IrLaCa2Sr (#63) was studied in r²SCAN, where its E_f equals -0.36 eV atom⁻¹.

Within GGA-PBEsol, a (111)-oriented surface of Zr3O2 (#38) is found to have a surface energy per unit area of 1.83 J m⁻².

Within r²SCAN, a (11-20)-oriented surface of ordered HfSe0.25S0.75 (#187) is found to have a WF of 4.18 eV.

Within a learned potential, on a structure that the potential relaxed and DFT didn't, Au3Sr8Si12 (#35) is found to have an equilibrium volume V0 from ML force field relaxation only (no DFT relaxation) of 23.78 A^3/atom, a formation energy from a machine-learning potential on its own relaxed structure without DFT relaxation of -0.561 eV atom⁻¹ and an energy relative to competing phases from a machine-learning potential, on a geometry optimized with the potential but not with DFT of 20 meV atom⁻¹.

Within r²SCAN, B20 NiSi is found to have an incompressibility of 204 GPa. Experimentally, it has a bulk modulus of 161 GPa (powder, diamond anvil cell XRD at room temperature).

Within r²SCAN, half-Heusler PbPdZr is found to have a density ρ of 10.07 g/cm^3, a ΔE vs. competing phases of -106 meV atom⁻¹ and a cohesive energy Ec of 4.84 eV atom⁻¹.

Nb3TiO6 (#148) (temperature: 300, grain: 50) was studied in Boltzmann equation in PET-MAD, on a structure that the potential relaxed and DFT didn't, where its direction-averaged κL for 50 nm grains at 300 K from the phonon BTE with an MLIP equals 3.48 W/m-K.

CuH (#216) was studied in HSE06+D3, where its magnetic moment equals 0.00 μB per atom.